We ran LDA on the (10-10) face of AlZn2Y3Mg3 (space group #189) (13.1 Å thick layer) and found that its calculated electronic band gap is 0.00 eV.

We ran rMS-RPBEl on Al9Ni5Co (space group #146) and found that its calculated electronic band gap is 0.00 eV.

When NiPd2CoFe4 (space group #139) is calculated with HSE, the calculated electronic band gap is 0.00 eV.

When the (100) surface of Ni6SnSe2 (space group I4mm) (7.3 Å film) is calculated with HSE, the calculated electronic band gap is 0.00 eV.

When β1-UK2F6 is calculated with r²SCAN, the calculated electronic band gap is 1.01 eV.

When the (10-11) face of Ga3Ag3Mg (space group #148) (12.2 Å thick layer) is calculated with HSE, the calculated electronic band gap is 0.00 eV.

We ran HSE on the (110) face of PtCa2As2 (space group #12) (7.9 Å thick layer) and found that its calculated electronic band gap is 0.00 eV.

When the (101) face of RhNb (space group #123) (9.1 Å thick layer) is calculated with WC, the calculated electronic band gap is 0.00 eV. As measured, bulk RhNb (L1_0, P4/mmm) has a band gap of 0 eV (a metal, no gap).

We ran HISS on Pt2Ta (space group #62) and found that its calculated electronic band gap is 0.00 eV.

We ran HSE on the (10-10) surface of Sc4Rh2NiGa (space group R-3m) (5.2 Å film) and found that its calculated electronic band gap is 0.00 eV.

We ran HSE12 on CrHfP (space group #62) and found that its calculated electronic band gap is 0.00 eV.

We ran HSE on the (110) face of AuPd4W (space group #47) (9.1 Å thick layer) and found that its calculated electronic band gap is 0.00 eV.

When the (11-20) face of Al5P2Sb3 (space group #160) (4.2 Å thick layer) is calculated with HSE03, the calculated electronic band gap is 2.25 eV.

We ran GGA-PBEsol on Ni2Hf4AsP (space group #2) and found that its calculated electronic band gap is 0.00 eV.

When the (0001) face of Ti12Zr6O (space group #166) (9.6 Å thick layer) is calculated with HSE, the calculated electronic band gap is 0.00 eV.

When the (101) face of La4Ba (space group #139) (7.3 Å thick layer) is calculated with r²SCAN, the calculated electronic band gap is 0.00 eV.

When Sn3Si3N8 (space group Pm) is calculated with HSE, the calculated electronic band gap is 3.03 eV.

When Hf2VSe6 (space group #162) is calculated with HSE, the calculated electronic band gap is 0.00 eV.

We ran HSE on the (100) face of Ni4GdAs2 (space group #136) (3.6 Å thick layer) and found that its calculated electronic band gap is 0.00 eV.

When the (010) face of double perovskite BiLuSr2O6 (5.9 Å thick layer) is calculated with HSE, the calculated electronic band gap is 2.60 eV.

We ran HSE03 on SnAl4SiSe2 (space group #82) and found that its calculated electronic band gap is 1.33 eV.

When a 2D slab of CoTeBr (space group #12) (N = 3 layers) is calculated with LDA, the calculated electronic band gap is 0.36 eV.

When the (100) surface of LaPdSb2 (space group P4/nmm) (9.0 Å film) is calculated with HISS+SOC, the calculated electronic band gap is 0.00 eV.

When GaIn2TeSe2 (space group #8) is calculated with HSE06+D3, the calculated electronic band gap is 1.24 eV.

We ran HSE on Ir7NiSn2Ge2 (space group Cm) and found that its calculated electronic band gap is 0.00 eV.

When the (10-10) face of Cu6Ba2P3 (space group #189) (20.0 Å thick layer) is calculated with HSE, the calculated electronic band gap is 0.00 eV.

We ran HSE on the (001) surface of Ni2PtF8 (space group C2/m) (8.3 Å film) (remark: not the ground state) and found that its calculated electronic band gap is 4.24 eV.

When a (101)-oriented slab of PdCo2Fe2 (thickness t ≈ 11 Å (ordered-cell indices)) is calculated with PBEsol+DMFT, the calculated electronic band gap is 0.00 eV.

When the (110) face of perite BiPbO2Cl (15.3 Å thick layer) is calculated with HSE, the calculated electronic band gap is 3.29 eV. Experimentally, BiPbO2Cl (Cmcm) has an optical gap of 2.45 eV (at an unstated temperature, by diffuse reflectance, on a powder).

We ran HSE on the (010) face of CuTi4Si4 (space group #12) (3.6 Å thick layer) and found that its calculated electronic band gap is 0.00 eV.

We ran HSE on Ga4Co2Zr3 (space group #12) and found that its calculated electronic band gap is 0.00 eV.

When Pt3Sc2Mg2 (space group #166) is calculated with HSE, the calculated electronic band gap is 0.00 eV.